Q: What does r²SCAN give for orthorhombic Ga2Al3N4As in Imm2?
A: The unit cell dimension a is 3.294 angstrom, the cell parameter along the b axis is 3.298 angstrom, the c-axis lattice parameter is 23.47 angstrom, the mass per unit volume is 4.577 g/cm3 and the avg. NN distance rNN is 1.983 angstrom.

Task: estimate the rev-vdW-DF2 result for 2H-MoTe2 (at p = 0.5 GPa).
Answer: unit cell dimension a 3.526 angstrom, c-axis lattice parameter 13.95 angstrom, mass per unit volume 7.769 g/cm3, avg. NN distance rNN 2.728 angstrom, smallest first-neighbour distance of tellurium 2.728 angstrom and d_max from Te to its first coordination shell 2.728 angstrom
As measured, MoTe2 (hexagonal, P63/mmc) at ambient pressure has a density of 7.7 g/cm³ (298 K). As measured, MoTe2 (P63/mmc) at ambient pressure has a = 3.52, c = 13.91 Å (single crystal, 100 K, single-crystal X-ray diffraction).

Task: estimate the GGA-PBEsol result for NaLiS2 in P63/mmc (-1.6% uniaxial strain along [1-100]).
Answer: unit cell dimension a 4.089 angstrom, c-axis lattice parameter 10.34 angstrom, mass per unit volume 2.061 g/cm3, avg. NN distance rNN 2.415 angstrom, smallest first-neighbour distance of lithium 2.582 angstrom and d_max from Li to its first coordination shell 2.613 angstrom

Task: estimate the GGA-PBEsol result for perovskite-type RbNbO3 in Amm2.
Answer: unit cell dimension a 3.984 angstrom, cell parameter along the b axis 5.794 angstrom, c-axis lattice parameter 5.821 angstrom, mass per unit volume 5.595 g/cm3, avg. NN distance rNN 2.081 angstrom and smallest first-neighbour distance of niobium 1.868 angstrom
In experiments on RbNbO3 (Amm2), a = 3.994, b = 5.822, c = 5.865 Å (orthorhombic perovskite, single crystal, 293 K, single-crystal XRD, on the paper's own axes).

Task: estimate the GGA-PBEsol result for orthorhombic NbAg in Cmmm (remark: doubtful).
Answer: unit cell dimension a 3.719 angstrom and cell parameter along the b axis 4.013 angstrom

Q: What does GGA-PBEsol give for orthorhombic Fe3Co3Ni2 in Pmmm (at p = 2 GPa)?
A: The unit cell dimension a is 3.432 angstrom, the cell parameter along the b axis is 3.485 angstrom, the c-axis lattice parameter is 7.066 angstrom, the mass per unit volume is 9.070 g/cm3, the avg. NN distance rNN is 2.443 angstrom and the smallest first-neighbour distance of iron is 2.438 angstrom.

Task: estimate the LDA result for monoclinic ordered Sn0.125Si0.875 in P2_1/m (uniaxial strain ε = -0.8% along [001]).
Answer: unit cell dimension a 6.839 angstrom, cell parameter along the b axis 3.865 angstrom, c-axis lattice parameter 12.96 angstrom, mass per unit volume 3.101 g/cm3, avg. NN distance rNN 2.363 angstrom and smallest first-neighbour distance of tin 2.481 angstrom

Q: What does GGA-PBEsol give for orthorhombic ordered Al0.25In0.5Ga0.25As0.5Sb0.5 in Pmm2?
A: The unit cell dimension a is 4.290 angstrom, the cell parameter along the b axis is 8.663 angstrom, the c-axis lattice parameter is 6.124 angstrom, the mass per unit volume is 5.250 g/cm3 and the avg. NN distance rNN is 2.579 angstrom.

Q: What does r²SCAN give for a sheet of MgCl2?
A: The unit cell dimension a is 3.626 angstrom, the avg. NN distance rNN is 2.500 angstrom and the distance between the outermost atomic planes is 2.734 angstrom.

Task: estimate the GGA-PBE result for hexagonal FeNiGe in P6_3/mmc ((11-20) biaxial strain, ε = +1.6%).
Answer: unit cell dimension a 4.110 angstrom, c-axis lattice parameter 5.185 angstrom, mass per unit volume 8.351 g/cm3, avg. NN distance rNN 2.428 angstrom, smallest first-neighbour distance of nickel 2.345 angstrom and d_max from Ni to its first coordination shell 2.721 angstrom
In the lab, unstrained FeNiGe (MnGeNi type, hexagonal, P63/mmc) shows a = 4.016, c = 5.082 Å.

Task: estimate the GGA-PBEsol result for Ge5Sn in I-4m2 (+1.5% uniaxial strain along [001]).
Answer: unit cell dimension a 4.102 angstrom, c-axis lattice parameter 17.79 angstrom, mass per unit volume 5.348 g/cm3, avg. NN distance rNN 2.510 angstrom, smallest first-neighbour distance of tin 2.613 angstrom and d_max from Sn to its first coordination shell 2.613 angstrom

Q: What does GGA-PBEsol give for Ti2TaVGe2Si6 in C2 (-1% uniaxial strain along [010])?
A: The unit cell dimension a is 8.564 angstrom, the cell parameter along the b axis is 8.150 angstrom, the c-axis lattice parameter is 4.770 angstrom, the mass per unit volume is 6.398 g/cm3, the avg. NN distance rNN is 2.524 angstrom and the smallest first-neighbour distance of silicon is 2.491 angstrom.